Calculated properties

Calculations on W6Nb (space group Fmmm) (uniaxially strained by -3% along [100]) with GFN1-xTB (tight binding) yield a strain-induced change in total energy of 12.14 meV per atom and a uniaxial normal stress (compression negative) of -7.989 GPa.
In the lab, Co2B (I4/mcm) shows a volume of 8.85 Å³/atom (diffraction). With PBE, we obtain for Co2B (space group I4/mcm) an average volume per atom of 8.7 Å^3/atom.
Calculations on Sn2Ag3Co3 (space group Pmm2) ((100) in-plane biaxial strain of +2%, no out-of-plane cell relaxation) with PBE (remark: doubtful: the k-mesh, or the interpolation on it, may be too coarse) yield a highest spin magnetic moment among all atomic sites of 1.638 μ_B.
Calculations on Pd5Ca (space group P6/mmm) with PBEsol yield a softest optical mode frequency at q = 0 (negative if unstable) of 51.05 cm^-1.
With PBEsol, we obtain for HgZnTe2 (space group R3m) (+1% biaxial strain in the (0001) plane) a softest optical mode frequency at q = 0 (negative if unstable) of 27.52 cm^-1.
With LDA, we obtain for ScGe2SbS5 (space group P3m1) an average electron effective mass of 0.76 m_0.
With BLYP, we obtain for HfTi3Si2Ge2 (space group Pmmm) an average volume per atom of 17.5 Å^3/atom.
With PBE, we obtain for In2PAs (space group Cm) a minimum distance from In to any other atom of 2.583 Å.
Calculations on GeHfO3 (space group Pm-3m) with PBEsol yield an E_form of -2.14 eV atom⁻¹.
When unstrained BP (zinc blende, F-43m) is measured, the highest zone-centre phonon is 794 cm⁻¹ (300 K, Raman scattering). With GFN1-xTB (tight binding), we obtain for zinc-blende BP (space group F-43m) ((001)-plane biaxial strain: +1.5%) (remark: without LO-TO splitting) a highest optical phonon frequency at Γ of 767 cm^-1.
With r2SCAN, we obtain for MoNbN2 (space group P-3m1) an average volume per atom of 10.4 Å^3/atom.
When MnRhNiSn (L2_1 Heusler, Fm-3m) at ambient pressure is measured, the saturation moment per atom is 1.01 μB. Calculations on MnRhNiSn (space group F-43m) (at 15 GPa) with PBEsol yield a net magnetic moment μ of 1.02 μB per atom.
Calculations on Cu5Ni5La2 (space group Amm2) with PET-OMat-S (machine-learned potential) yield an E_form of -0.26 eV atom⁻¹.
Calculations on TcOsO6 (space group P4/mmm) with PBEsol yield a cell parameter a of 5.267 Å, a unit-cell parameter c of 3.718 Å, a volumetric mass density of 6.183 g/cc, an avg. NN distance r_NN of 1.858 Å and a distance from osmium to the closest atom in its first coordination shell of 1.858 Å.
Experimentally, unstrained MoFeBa2O6 (double perovskite, Fm-3m) has a = 8.06 Å. With PBEsol, we obtain for double perovskite MoFeBa2O6 (uniaxially strained by +1.5% along [111]) a cell parameter a of 8.065 Å, a volumetric mass density of 6.617 g/cc, an avg. NN distance r_NN of 2.139 Å, a distance from barium to the closest atom in its first coordination shell of 2.835 Å, a longest Ba–X distance (X = first-shell neighbor) of 2.872 Å and an average transverse strain of -0.355 %.
With PET-OMat-S (machine-learned potential), we obtain for Bi2AlGa (space group P3m1) an average volume per atom of 33.8 Å^3/atom.